Computed values

Formula	Symmetry	Theory	Volume per atom [A^3/atom]	measured
cesium sodium selenide (CsNaSe)	P-6m2	DFT (r2SCAN)	36.1	CsNaSe (P4/nmm): volume = 33.56 Å³/atom (diffraction)